HSE06 hybrid DFT predicts that Sr2AgAuBi2 in P-4m2 (+2% uniaxial strain along [100], other dimensions held) has a density of states within about 0.2 eV of the Fermi level of 0.023 states/eV per atom, an energy relative to the unstrained cell of 2.426 meV/atom and a uniaxial stress, positive in tension of 1.224 GPa. RS-DDH gives cubic perovskite lead metastannate a calculated smallest direct gap of 4.197 eV and a median energy of the optical transitions of 7.617 eV. In experiments on PbSnO3 (Fd-3m), the band gap is 2.8 eV (powder, UV-vis diffuse reflectance). SevenNet-l3i5+D3(BJ) (machine-learned potential) predicts that triclinic Hf₃PtSe₈ in P1 (-1% (001) biaxial strain) has an energy relative to the unstrained cell of 1.173 meV/atom and a mean in-plane stress, positive in tension of -0.850 GPa. SG4 predicts that monoclinic GaAlP₂ in C2/m has a transverse speed of sound in a polycrystal of 3.760 km/s and an elastic Debye temperature of 455.5 K. DFT (PBEsol) predicts that tetragonal Co₃Pt in I4/mmm (-4.5% strain applied along the [001] axis) has a mean transverse strain of 1.805 %. evGW0@PBEsol predicts that orthorhombic GeH₄ (germane) in P2₁2₁2₁ has a calculated band gap of 9.17 eV. DFT (PBEsol) predicts that trigonal Sr₂SH₂ in P3̄m1 (+4.5% [11̄00]/[0001] shear strain) has a calculated smallest direct gap of 2.800 eV. SevenNet-l3i5 (machine-learned potential) predicts that tetragonal Hf₆ZrTiP₂ in P4/mmm has a lowest optical phonon at the zone centre (negative if imaginary) of -49.82 cm⁻¹. r2SCAN meta-GGA predicts that monoclinic GeSc₂S₄ in C2/m (lattice fixed to that of GeIn₂S₄) has a mean electron effective mass of 0.74 m_e. rSCAN predicts that cubic TiMnPtAl in F4̄3m has a hole mass (harmonic mean over directions) of 0.447 m_e. PBEsol+DMFT predicts that CrB-type niobium monoboride (+2% (010) biaxial strain) has a largest lasting moment of a d shell in the paramagnet of 0.000 μB, a largest instantaneous moment of a d shell of 1.684 μB and a mass enhancement of the quasiparticles of 1.073. HSE06 hybrid DFT gives orthorhombic BeMg₂SeTe₂ in Imm2 (-1.2% (010) biaxial strain) a longest distance from Te to its first shell of neighbours of 2.434 Å and a strain normal to the (010) plane of 0.918 %. r2SCAN meta-GGA predicts that trigonal CaSn₂S₃ in P3̄m1 (pressure: 3 GPa) has a calculated smallest direct gap of 0.554 eV. r2SCAN meta-GGA predicts that Ba2UZnO6 in Fm-3m has a static dielectric constant of 21.5. EV93 predicts that tetragonal AuBSe₂ in I4̄2d (remark: doubtful) has a mean electronic relative permittivity of 11.65 and a long-wavelength refractive index (mean over directions) of 3.413. WC predicts that trigonal In₄Al₂N₃As₃ in P3m1 has a density of states within about 0.4 eV of the Fermi level of 0.132 states/eV per atom. r2SCAN meta-GGA predicts that rhombohedral PdPt₃Se₈ in R3̄ has a density of states within about 0.4 eV of the Fermi level of 0.609 states/eV per atom. DFT-LDA predicts that tetragonal Ir₂NiSn in P4/mmm (lattice fixed to that of Co₂NiSn) has a net magnetic moment of 0.00 μB/atom. HSE06 hybrid DFT predicts that orthorhombic Ca₂MgSe₃ in Immm has a lattice constant a of 4.074 Å, a lattice constant b of 5.843 Å, a lattice constant c of 12.25 Å, a density of 3.889 g/cm³ and a mean distance to the nearest neighbour of 2.836 Å. r2SCAN meta-GGA gives orthorhombic Rb₄O₈ICl₃ in Imm2 a mean electron effective mass of 0.90 m_e. DFT (PBEsol) gives Rb3RhO4 in I4/mmm (-1% uniaxial strain along [100]) a net magnetic moment of 0.25 μB/atom. PET-OMAD-S (machine-learned potential) predicts that GaIn4AsSb4 in R3m has a bulk modulus of 44 GPa. DFT (PBEsol) gives monoclinic CrIr₂ in C2/m an elastic Debye temperature of 463.9 K. r2SCAN meta-GGA predicts that rhombohedral GaBP₂ in R3m (lattice fixed to that of GaBAs₂) has an elastic constant C33 of 183.5 GPa, an elastic constant C44 of 64.57 GPa, a Poisson's ratio (Hill average) of 0.101, a longitudinal speed of sound in a polycrystal of 6.706 km/s, a transverse speed of sound in a polycrystal of 4.467 km/s and an elastic Debye temperature of 553.6 K. PET-OMAD-S (machine-learned potential) gives tetragonal Re₂AlGaSi₂ in I4̄m2 a transverse speed of sound in a polycrystal of 3.670 km/s and an elastic Debye temperature of 507.3 K. CHGNet 0.3.0 (machine-learned potential) gives tetragonal SrMnSn in P4/nmm (pressure: 1 GPa) a volume of 27.3 Å³/atom. In the lab, SrMnSn (P4/nmm) at ambient pressure shows a volume of 28.01 Å³/atom (diffraction). r2SCAN meta-GGA gives orthorhombic potassium dihydrogen phosphate a volume of 12.0 Å³/atom. In experiments on it, the volume is 11.85 Å³/atom (diffraction). WC gives monoclinic Pb₂CoWO₆ (lead cobalt tungstate) in C2/m a density of states within about 0.2 eV of the Fermi level of 0.483 states/eV per atom, a spin polarisation near the Fermi level of -99.99 % and a largest spin moment on one atom of 2.573 μB. MACE-MPA-0 (machine-learned potential) gives hexagonal Ti₃Ru₂Mg₃ in P6̄2m a volume of 17.3 Å³/atom. r2SCAN meta-GGA gives Hg2Zn5Se7 in I-4m2 a volume of 24.5 Å³/atom. r2SCAN meta-GGA gives rhombohedral CrFe₅Pt in R3m (remark: doubtful) a lowest optical phonon at the zone centre (negative if imaginary) of 23.84 cm⁻¹. r2SCAN meta-GGA predicts that tetragonal FeGe₂ (iron digermanide) in I4/mcm (+4.5% [110]/[001] shear strain) has a net magnetic moment of 0.56 μB/atom.